* GeSnS2Te2 (No. 164): r2SCAN+rVV10 V/N 25 Å3/atom
* PdSe2 (No. 12): PBEsol V/N 19 Å3/atom [lab value: PdSe2 (Pbca): volume = 21.20 Å³/atom (diffraction)]
* Cu2SiSe3 (No. 14), biaxial ε∥ = -1.5%, (001) plane: PBEsol V/N 20 Å3/atom
* Ge2C3 (No. 44): rev-vdW-DF2 V/N 11 Å3/atom
* ZrNb3Se8 (R-3m), +2.4% biaxial strain in the (0001) plane: rev-vdW-DF2 V/N 24 Å3/atom
* V6AlGa (No. 115): r²SCAN V/N 14 Å3/atom
* RuPd5 (No. 12), under uniaxial strain of -0.8% in the [100] direction: MACE-MPA-0 (machine-learned potential) V/N 15 Å3/atom
* β-MoB (Cmcm), -0.8% uniaxial strain along [010]: PBEsol V/N 10 Å3/atom [lab value: unstrained MoB (I41/amd): volume = 10.23 Å³/atom (diffraction)]
* pyrochlore La2Zr2O7, under 6 GPa: r²SCAN V/N 14 Å3/atom [lab value: La2Zr2O7 (Fd-3m) at ambient pressure: volume = 14.35 Å³/atom (diffraction)]
* Mn2PtPdNi4 (No. 25): r²SCAN V/N 13 Å3/atom
* CaCuO2 (Cmmm), at 4 GPa: MACE-MPA-0 (machine-learned potential) V/N 12 Å3/atom
* TiNi4Au (No. 216), under 10 GPa: PBEsol V/N 12 Å3/atom
* Al2Se3 (No. 33), under uniaxial strain of +0.8% in the [100] direction: PBEsol V/N 22 Å3/atom [lab value: unstrained Al2Se3 (Cc): volume = 24.63 Å³/atom (diffraction)]
* NiCo2Ge2 (No. 127): r²SCAN V/N 12 Å3/atom
* HfZrSbAs (No. 186): mBEEF V/N 21 Å3/atom
* AuCu (No. 221), biaxial ε∥ = -1.2%, (001) plane: PBEsol V/N 14 Å3/atom [lab value: unstrained AuCu (P4/mmm): volume = 14.39 Å³/atom (diffraction)]
* CaAs (No. 194), input structure: wurtzite (B4): PBEsol V/N 32 Å3/atom [lab value: CaAs (P-62m): volume = 26.39 Å³/atom (diffraction)]
* GeBi2Te4 (No. 166): rVV10 V/N 34 Å3/atom [lab value: volume = 29.61 Å³/atom (diffraction)]
* C14H16Ag2N6O8 (No. 2), under 2 GPa: rVV10 V/N 9 Å3/atom [lab value: C14H16Ag2N6O8 (P-1) at ambient pressure: volume = 9.93 Å³/atom (173 K, diffraction)]
* TaNb7 (No. 139): HISS+SOC V/N 18 Å3/atom
* CaFeIrGe2 (No. 5): PET-OMat-S (machine-learned potential) V/N 18 Å3/atom
* WNbRu4Co2 (No. 25): r²SCAN V/N 13 Å3/atom
* Ga8TeSe4S3 (No. 156): r2SCAN+D3(BJ) V/N 24 Å3/atom
* Co3PtCu (R3m), at 5 GPa: r²SCAN V/N 12 Å3/atom